Computed values

Calculations on Zr2CSi [Pmmn] with DFT-LDA yield a density of states within about 0.2 eV of the Fermi energy of 0.277 states/eV per atom.
Calculations on SnO [C2/m] with PET-OMat-S (machine-learned potential) yield an atomic volume of 18.7 Å^3/atom. When SnO (P4/nmm) is measured, the volume is 17.48 Å³/atom (diffraction).
With PET-MAD-S 1.6 (machine-learned potential), we obtain for Sn6GePb9 [R3m] a bulk modulus B0 of 36 GPa.
Calculations on TiZr2Al [R-3m] with r2SCAN meta-GGA yield a density of states within about 0.4 eV of the Fermi energy of 0.647 states/eV per atom and a maximum spin magnetic moment on a single atom of 1.516 Bohr magnetons.
With DFT (PBEsol), we obtain for ε-CoSi a lattice parameter a of 4.386 angstrom, a ρ of 6.849 g/cc, a nearest-neighbor distance averaged over all atoms of 2.298 angstrom, a minimum first-shell distance around Si of 2.298 angstrom and a maximum first-shell bond length around silicon of 2.715 angstrom. In experiments on it, a = 4.445 Å (B20 cubic, 300 K, powder XRD) and the density is 6.57 g/cm³.
With PET-OMat-S (machine-learned potential), we obtain for Co3Cu [Cmmm] an arithmetic mean of the Voigt and Reuss shear moduli of 80.60 GPa, an E_VRH of 211.0 GPa, a Hill-averaged Poisson ratio of 0.309, a speed of sound (longitudinal, polycrystalline) of 5.695 km s⁻¹, a polycrystalline shear wave velocity of 2.993 km s⁻¹ and a Debye temperature derived from elastic moduli of 446.8 K.
Calculations on BaHgO2 [R-3m] (+0.8% uniaxial strain along [1-100]) with PET-MAD-S 1.6 (machine-learned potential) yield an atomic volume of 23.9 Å^3/atom. As measured, unstrained BaHgO2 (P6322) has a volume of 20.59 Å³/atom (diffraction).
With DFT (PBEsol), we obtain for Sr2PbTiO6 [P4/mmm] a conduction-band effective mass of 0.31 m_0.
Calculations on Sr2HfSnO6 [I4/m] with WC (remark: without LO-TO splitting) yield a highest optical phonon frequency at Γ of 793 cm⁻¹.
Calculations on CuScO2 [P6_3/mmc] (on the lattice of CuInO2) with HSEsol yield a calculated VBM–CBM gap of 3.77 eV. In the lab, unstrained CuScO2 (3-layer polytype, R-3m) shows an optical gap of 3.88 eV (powder, UV-vis absorption spectra).
Calculations on an isolated sheet of ZrSe2 (on the lattice of SnSe2) with HSE06 hybrid DFT yield an electron affinity (EA) of 4.88 eV.
With GW (G0W0@PBE), we obtain for AlN [F-43m] (+1.6% biaxial strain in the (110) plane, other dimensions held) a calculated smallest direct gap of 5.193 eV. Experimentally, AlN (F-43m) has a smallest direct gap of 5.93 eV (film, spectroscopic ellipsometry).
Calculations on LuScAl2O6 [P4/mmm] (at 6 GPa) with DFT (PBEsol) yield a lattice parameter a of 3.612 angstrom, a lattice constant c of 7.223 angstrom, a ρ of 6.519 g/cc, a nearest-neighbor distance averaged over all atoms of 1.950 angstrom and an average distance from the Sc site to its 12 nearest neighbors of 2.545 angstrom.
With MACE-MPA-0 (machine-learned potential), we obtain for ordered Ga0.5Al0.5N [Pmn2_1] (+3% biaxial strain in the (100) plane) an atomic volume of 11.7 Å^3/atom.
With r2SCAN+SOC, we obtain for ThBi2 [P4/nmm] (at 1 GPa) an atomic volume of 31.7 Å^3/atom. As measured, ThBi2 (P4/nmm) at ambient pressure has a volume of 31.27 Å³/atom (diffraction).
Calculations on IrBi3 [Im-3] with r2SCAN meta-GGA yield a ρ of 11.83 g/cc, a nearest-neighbor distance averaged over all atoms of 2.728 angstrom, a lattice parameter a of 9.726 angstrom and an average distance from the Bi site to its 4 nearest neighbors of 2.921 angstrom.
With DFT (PBEsol), we obtain for ordered Hf0.5Zr0.5O2 [Pc] (-1% biaxial strain in the (001) plane) an atomic volume of 11.0 Å^3/atom.
With SevenNet-0+D3(BJ) (machine-learned potential), we obtain for GaS [R-3m] (-1.2% biaxial strain in the (0001) plane) an atomic volume of 21.2 Å^3/atom. In experiments on unstrained GaS (P63/mmc), the volume is 21.57 Å³/atom (diffraction).
Calculations on CdAl2S4 [Fd-3m] (on the lattice of ZnAl2S4) with WC yield a hole effective mass (harmonic mean over directions) of 0.588 m_0.
Calculations on rock-salt AgCl [Fm-3m] with r2SCAN meta-GGA yield an atomic volume of 21.3 Å^3/atom. As measured, AgCl (Fm-3m) has a volume of 21.33 Å³/atom (diffraction).
With PET-OMAD-S (machine-learned potential), we obtain for ordered Sc0.25Al0.75N [Pm] an atomic volume of 11.3 Å^3/atom.
Calculations on SnSi6C7 [R3m] with PET-MAD-S 1.6 (machine-learned potential) yield a min. optical phonon freq. at Γ (imag. as negative) of 84.23 cm⁻¹.
With PW91, we obtain for CaZn2AsBi [P3m1] a density of states within about 0.2 eV of the Fermi energy of 0.074 states/eV per atom.
Calculations on SnWO5 [Cm] (-0.75% biaxial strain in the (001) plane) with r2SCAN meta-GGA (remark: doubtful: the cell may not be fully relaxed) yield a lattice constant c of 7.167 angstrom, a ρ of 7.169 g/cc, a nearest-neighbor distance averaged over all atoms of 1.925 angstrom, a minimum first-shell distance around Sn of 1.911 angstrom, a maximum first-shell bond length around tin of 2.200 angstrom and a strain perpendicular to the (001) plane of 0.730 %.